C4H11NO2 (P21/c): theory against experiment

### Volume
| source | value | notes |
|---|---|---|
| CHGNet 0.3.0+D3(BJ) (machine-learned potential) | 7.301 Å³/atom | calculated |
| r2SCAN+D3(BJ) | 7.493 Å³/atom | calculated |
| HSE06+D3(BJ) | 7.514 Å³/atom | calculated |
| rVV10 | 7.603 Å³/atom | calculated |
| r2SCAN+rVV10 | 7.4 Å³/atom | calculated |
| expt. | 7.95 Å³/atom | 200 K, diffraction |